Crystal, Symmetry, Method, Remark, Result, measured
Ni₂NbSi₂, I4/mmm, PET-OMat-S (machine-learned potential), -, shear modulus (Hill average) 76.69 GPa; Young's modulus (Hill average) 202.8 GPa; elastic constant C11 254.7 GPa; elastic constant C12 150.6 GPa; elastic constant C13 154.4 GPa; elastic constant C33 282.8 GPa, -
wurtzite InSb, P6₃mc, r²SCAN, -, shear modulus (Hill average) 21.81 GPa; Young's modulus (Hill average) 55.89 GPa; elastic constant C11 74.70 GPa; elastic constant C12 31.00 GPa; elastic constant C13 21.23 GPa; elastic constant C33 87.57 GPa, "InSb (F-43m): shear modulus 22.1 GPa (isotropic average of measured elastic constants); InSb (zincblende, F-43m): Young's modulus 61.9 GPa (isotropic polycrystal average)"
WSe₃O₁₂, R-3, SevenNet-l3i5 (machine-learned potential), -, shear modulus (Hill average) 106.1 GPa; Young's modulus (Hill average) 238.5 GPa; highest zone-centre vibration of the computed cell 870.5 cm⁻¹; energy of mixing from WO3 and SeO3 in the R-3c structure 14.69 meV/atom; Poisson's ratio (Hill average) 0.124; longitudinal speed of sound in a polycrystal 6.426 km/s, -
GaSi₂GeC₃N, Pm, HSE, -, shear modulus (Hill average) 167.2 GPa; Young's modulus (Hill average) 398.7 GPa; energy of mixing from GaSi3C3N and GaGe3C3N in the Pm structure -13.30 meV/atom; Poisson's ratio (Hill average) 0.192; Vickers hardness (empirical estimate) 25.25 GPa; longitudinal speed of sound in a polycrystal 9.613 km/s, -
Zr2VCu3, R-3m, PET-OMat-S (machine-learned potential), -, shear modulus (Hill average) 29.34 GPa; Young's modulus (Hill average) 81.38 GPa; elastic constant C11 161.9 GPa; elastic constant C12 101.5 GPa; elastic constant C13 87.53 GPa; elastic constant C33 206.3 GPa, -
CdFrP, P4/nmm, GGA-PBEsol, -, shear modulus (Hill average) 15.29 GPa; Young's modulus (Hill average) 36.42 GPa; elastic constant C11 60.59 GPa; elastic constant C12 10.61 GPa; elastic constant C13 11.68 GPa, -
Zn₆Zr₅Y, Immm, PET-MAD-S 1.6 (machine-learned potential), -, shear modulus (Hill average) 17.08 GPa; Young's modulus (Hill average) 48.30 GPa; Poisson's ratio (Hill average) 0.414; longitudinal speed of sound in a polycrystal 4.132 km/s; transverse speed of sound in a polycrystal 1.581 km/s; elastic Debye temperature 200.1 K, -
SnCaGe₃O₉, C2, MACE-MPA-0 (machine-learned potential), -, shear modulus (Hill average) 46.52 GPa; Young's modulus (Hill average) 120.6 GPa; highest zone-centre vibration of the computed cell 826.6 cm⁻¹; energy of mixing from CaGe4O9 and CaSn4O9 in the C2 structure -42.88 meV/atom; Poisson's ratio (Hill average) 0.297; longitudinal speed of sound in a polycrystal 5.917 km/s, -
YTaO4, I41md, SevenNet-0 (machine-learned potential), -, shear modulus (Hill average) 61.28 GPa; Young's modulus (Hill average) 164.2 GPa; elastic constant C11 344.0 GPa; elastic constant C12 16.02 GPa; elastic constant C13 120.2 GPa; elastic constant C33 357.6 GPa, "YTaO4 (P2/c): Young's modulus 182 GPa (film, nanoindentation)"
Mg₂C, Fm-3m, GGA-PBEsol, -, shear modulus (Hill average) 82.69 GPa; Young's modulus (Hill average) 192.1 GPa; elastic constant C11 283.8 GPa; elastic constant C12 -0.11 GPa; elastic constant C44 56.67 GPa; Poisson's ratio (Hill average) 0.161, -
RuTaO₄, I4₁md, GGA-PBEsol, doubtful, shear modulus (Hill average) 103.9 GPa; Young's modulus (Hill average) 275.4 GPa; elastic constant C11 577.8 GPa; elastic constant C12 46.10 GPa; elastic constant C13 191.6 GPa; elastic constant C33 356.2 GPa, -
BiIn₃Te, P2₁/m, GGA-PBEsol, -, shear modulus (Hill average) 11.31 GPa; Young's modulus (Hill average) 29.13 GPa; Poisson's ratio (Hill average) 0.288; longitudinal speed of sound in a polycrystal 2.241 km/s; transverse speed of sound in a polycrystal 1.222 km/s; elastic Debye temperature 130.8 K, -
NiCuTe, P4/nmm, PET-OMat-S (machine-learned potential), -, shear modulus (Hill average) 30.18 GPa; Young's modulus (Hill average) 82.01 GPa; elastic constant C11 139.0 GPa; elastic constant C12 58.57 GPa; elastic constant C13 79.24 GPa; elastic constant C33 169.0 GPa, -
ordered Fr₂KI₀.₅Cl₂.₅, P-3m1, GGA-PBEsol, -, shear modulus (Hill average) 6.45 GPa; Young's modulus (Hill average) 16.84 GPa; elastic constant C11 21.86 GPa; elastic constant C12 8.50 GPa; elastic constant C13 12.03 GPa; elastic constant C33 20.23 GPa, -
Nb2Ir6Al3Si, I4mm, MACE-MPA-0 (machine-learned potential), -, shear modulus (Hill average) 124.4 GPa; Young's modulus (Hill average) 324.0 GPa; highest zone-centre vibration of the computed cell 384.8 cm⁻¹; energy of mixing from NbIr3Al2 and NbIr3Si2 in the P4/mmm structure -10.11 meV/atom; Poisson's ratio (Hill average) 0.302; longitudinal speed of sound in a polycrystal 5.598 km/s, -
Bi₂Ni₄Zr₃Sb₂, I-42m, SevenNet-0 (machine-learned potential), -, shear modulus (Hill average) 35.86 GPa; Young's modulus (Hill average) 96.75 GPa; elastic constant C11 176.5 GPa; elastic constant C12 76.67 GPa; elastic constant C13 74.90 GPa; elastic constant C33 157.8 GPa, -
ordered Cd₀.₂Zn₀.₈S₀.₄Se₀.₆, Imm2, Stillinger-Weber (force field), -, shear modulus (Hill average) 33.57 GPa; Young's modulus (Hill average) 87.15 GPa; Poisson's ratio (Hill average) 0.298; longitudinal speed of sound in a polycrystal 4.853 km/s; transverse speed of sound in a polycrystal 2.603 km/s; elastic Debye temperature 306.0 K, -
Cs2K2Zn4SbP3, Cm, PET-MAD-S 1.6 (machine-learned potential), -, shear modulus (Hill average) 25.88 GPa; Young's modulus (Hill average) 62.71 GPa; highest zone-centre vibration of the computed cell 357.5 cm⁻¹; energy of mixing from CsKZn2Sb2 and CsKZn2P2 in the P-3m1 structure 28.98 meV/atom; Poisson's ratio (Hill average) 0.212; longitudinal speed of sound in a polycrystal 4.166 km/s, -
ordered Sn₀.₅GeSi₁.₅N₄, Cc, GGA-PBEsol, -, shear modulus (Hill average) 92.95 GPa; Young's modulus (Hill average) 238.6 GPa; highest zone-centre vibration of the computed cell 1004 cm⁻¹; energy of mixing from Ge3Si3N8 and Sn3Si3N8 in the Cc structure 3.437 meV/atom; Poisson's ratio (Hill average) 0.283; Vickers hardness (empirical estimate) 14.04 GPa, -
ordered Sr₀.₅Ca₀.₅Ag₃, Pmm2, PET-OMat-S (machine-learned potential), -, shear modulus (Hill average) 15.48 GPa; Young's modulus (Hill average) 40.64 GPa; Poisson's ratio (Hill average) 0.313; longitudinal speed of sound in a polycrystal 2.877 km/s; transverse speed of sound in a polycrystal 1.500 km/s; elastic Debye temperature 174.7 K, -
CoFe₂B₂, P4/mbm, PET-OMat-S (machine-learned potential), -, shear modulus (Hill average) 119.6 GPa; Young's modulus (Hill average) 306.5 GPa; elastic constant C11 369.1 GPa; elastic constant C12 129.5 GPa; elastic constant C13 202.4 GPa; elastic constant C33 298.3 GPa, -
chalcopyrite SnCdAs₂, -, GGA-PBEsol, -, shear modulus (Hill average) 24.25 GPa; Young's modulus (Hill average) 63.52 GPa; elastic constant C11 76.93 GPa; elastic constant C12 45.43 GPa; elastic constant C13 45.21 GPa; elastic constant C33 75.69 GPa, Young's modulus 75.3 GPa
Zr₃HfN, Pm-3m, MACE-MPA-0 (machine-learned potential), -, shear modulus (Hill average) 60.32 GPa; Young's modulus (Hill average) 157.3 GPa; elastic constant C11 191.8 GPa; elastic constant C12 104.4 GPa; elastic constant C44 74.84 GPa; Poisson's ratio (Hill average) 0.304, -
W₄Ti₃, Fmm2, EAM (force field), doubtful: the cell is unstable against strain in DFT, shear modulus (Hill average) 65.73 GPa; Young's modulus (Hill average) 176.7 GPa; Poisson's ratio (Hill average) 0.344; longitudinal speed of sound in a polycrystal 4.691 km/s; transverse speed of sound in a polycrystal 2.287 km/s; elastic Debye temperature 299.9 K, -
IrRuO₄, I4₁md, MACE-MPA-0 (machine-learned potential), -, shear modulus (Hill average) 82.09 GPa; Young's modulus (Hill average) 221.8 GPa; elastic constant C11 408.2 GPa; elastic constant C12 93.94 GPa; elastic constant C13 203.8 GPa; elastic constant C33 457.4 GPa, -
Ag₁₁CuTi₄, Pm-3m, MACE-MPA-0 (machine-learned potential), -, shear modulus (Hill average) 22.11 GPa; Young's modulus (Hill average) 61.24 GPa; highest zone-centre vibration of the computed cell 190.8 cm⁻¹; Poisson's ratio (Hill average) 0.385, -
LaCoZn, P-62m, SevenNet-l3i5 (machine-learned potential), -, shear modulus (Hill average) 20.07 GPa; Young's modulus (Hill average) 55.16 GPa; elastic constant C11 91.85 GPa; elastic constant C12 56.00 GPa; elastic constant C13 66.01 GPa; elastic constant C33 101.8 GPa, -
V4FeGe3, I4/mcm, MACE-MPA-0 (machine-learned potential), -, shear modulus (Hill average) 83.33 GPa; Young's modulus (Hill average) 217.1 GPa; elastic constant C11 321.9 GPa; elastic constant C12 118.2 GPa; elastic constant C13 113.3 GPa; elastic constant C33 314.4 GPa, -
Cu₆La₂Sr, P6/mmm, PET-OMAD-S (machine-learned potential), doubtful: it relaxed to a cell whose proportions differ from the given one's by over 8%, shear modulus (Hill average) 17.81 GPa; Young's modulus (Hill average) 48.61 GPa; elastic constant C11 104.3 GPa; elastic constant C12 65.43 GPa; elastic constant C13 46.69 GPa; elastic constant C33 56.91 GPa, -
AlSr₂GeAs, P2₁/m, GGA-PBEsol, -, shear modulus (Hill average) 18.45 GPa; Young's modulus (Hill average) 46.43 GPa; Poisson's ratio (Hill average) 0.258; longitudinal speed of sound in a polycrystal 3.733 km/s; transverse speed of sound in a polycrystal 2.131 km/s; elastic Debye temperature 230.6 K, -
Ga₄Al₂Pd₃Ru₃, C2/m, PET-OMAD-S (machine-learned potential), -, shear modulus (Hill average) 77.59 GPa; Young's modulus (Hill average) 203.0 GPa; highest zone-centre vibration of the computed cell 321.7 cm⁻¹; energy of mixing from RuPdGa2 and RuPdAl2 in the P4/mmm structure -1.942 meV/atom; Poisson's ratio (Hill average) 0.308; longitudinal speed of sound in a polycrystal 5.379 km/s, -
Al₂PbO₄, Ama2, r²SCAN, -, shear modulus (Hill average) 41.48 GPa; Young's modulus (Hill average) 105.2 GPa; Poisson's ratio (Hill average) 0.268; longitudinal speed of sound in a polycrystal 4.910 km/s; transverse speed of sound in a polycrystal 2.765 km/s; elastic Debye temperature 378.1 K, -